DFT results

PBE+D3(BJ) run on ordered Sn0.75Ge0.25O2 [Cmmm] finished: computed widest gap in the density of states around EF = 0.669 eV, computed ε(lowest unoccupied) − ε(highest occupied) = 0.669 eV
HSE06@PBE run on BiSbTe3, Se_Te defect (next to 2 Bi and 1 Sb) in a sheet, substitution level 1/12 finished: computed widest gap in the density of states around EF = 1.177 eV, computed ε(lowest unoccupied) − ε(highest occupied) = 1.177 eV
optB88-vdW run on cubic Cs3RbF4 [Pm-3m, cubic], potassium incorporated on the rubidium sublattice, 1 out of 4 finished: computed widest gap in the density of states around EF = 5.294 eV, computed ε(lowest unoccupied) − ε(highest occupied) = 5.294 eV
rSCAN run on Ge2Si [P-1] finished: computed widest gap in the density of states around EF = 0.632 eV, computed ε(lowest unoccupied) − ε(highest occupied) = 0.632 eV
SCAN run on ordered In0.5Al0.5N [Cm], Si_Al defect (site 2 of 3), 11.1% Si doping finished: computed widest gap in the density of states around EF = 1.401 eV, computed ε(lowest unoccupied) − ε(highest occupied) = 0.000 eV; vs experimental value: In0.5Al0.5N (alloy, wurtzite, P63mc): optical gap = 2.56 eV (film, sputtered on sapphire, degenerate n-type 10^20-10^21 cm-3, Burstein-Moss shifted)
rev-vdW-DF2 run on WSeS [P-6m2] finished: computed widest gap in the density of states around EF = 0.798 eV, computed ε(lowest unoccupied) − ε(highest occupied) = 0.798 eV; vs experimental value: WSeS (P3m1): optical gap = 1.84 eV (film, 1 layer, photoluminescence band centre)
HSEsol run on chalcopyrite MgSiN2 [I-42d] finished: computed widest gap in the density of states around EF = 4.666 eV, computed ε(lowest unoccupied) − ε(highest occupied) = 4.666 eV; vs experimental value: MgSiN2 (wurtzite-type superstructure, orthorhombic, Pna21): band gap = 5.6 eV (powder, X-ray absorption and emission spectroscopy)
DFT-PBEsol run on ordered GaTe0.5Se0.5, neutral Se_Te defect in a sheet, 36-atom simulation cell finished: computed widest gap in the density of states around EF = 1.253 eV, computed ε(lowest unoccupied) − ε(highest occupied) = 1.253 eV